Calculated properties

[rVV10] C₄F₆ (R-3m), at a pressure of 4.5 GPa (remark: doubtful): hole mass (harmonic mean over directions) = 4.883 m_e
[optB88-vdW] C₂I₄O₂Pt₂ (C2/c), at a pressure of 6 GPa: volume = 23 Å³/atom
[DFT-PBEsol] La₂PAs (Imma): density = 5.773 g/cm³, mean distance to the nearest neighbour = 3.010 Å, lattice constant a = 8.546 Å, lattice constant b = 12.09 Å, lattice constant c = 8.548 Å
[mBJ] LuCd₂SbO₆ (C2/m): mean electron effective mass = 0.35 m_e
[DFT-PBEsol] Al₃NiLuLa₂Ge₂ (Amm2), uniaxial strain ∥ [010]: +3%: density of states within about 0.2 eV of the Fermi level = 0.489 states/eV per atom, energy relative to the unstrained cell = 2.806 meV/atom, uniaxial stress, positive in tension = 1.446 GPa
[PET-OMAD-S (machine-learned potential)] Li₂MgSiSe₄ (I-42m) (remark: without LO-TO splitting): highest zone-center phonon frequency = 439 cm-1
[DFT-r2SCAN] TiW₂ZrC₄ (C2/m): volume = 11 Å³/atom
[DFT-HSE06] Ge₄Sb₂S₇ (R-3m), uniaxial strain ∥ [1-100]: -1%: calculated smallest direct gap = 0.553 eV
[r2SCAN+D4] GaS (Fm-3m): volume = 17 Å³/atom; vs measured: GaS (P63/mmc): volume = 21.57 Å³/atom (diffraction)
[BEEF-vdW] GaInLa₄N₂ (P-6m2): density of states within about 0.2 eV of the Fermi level = 1.156 states/eV per atom
[DFT-r2SCAN] CuPt-ordered GaCuS₂: calculated band gap = 0.0 eV; vs measured: GaCuS2 (chalcopyrite, I-42d): band gap = 2.4 eV (300 K)
[MACE-MPA-0 (machine-learned potential)] Ir4Co5Ni (P-6m2): elastic constant C44 = 94.46 GPa, Poisson's ratio (Hill average) = 0.297, longitudinal speed of sound in a polycrystal = 5.413 km/s, transverse speed of sound in a polycrystal = 2.909 km/s, elastic Debye temperature = 414.3 K
[WC] SrMnWO6 (P312): net magnetic moment = 0.3 μB/atom
[r2SCAN+D3(BJ)] PtSnHfS₆ (P3m1): density = 5.944 g/cm³, mean distance to the nearest neighbour = 2.495 Å, lattice constant a = 3.603 Å, lattice constant c = 17.01 Å, mean distance from the S site to its 3 nearest neighbours = 2.495 Å
[TM] Hg₃CdS₄ (P-43m): formation energy = -0.2 eV/atom
[SOGGA] HgK₂SiTe₄ (P4₂/mcm), ordered P-42m structure with 0% unlike-atom pairs: energy relative to the I-42m order = 48.05 meV/atom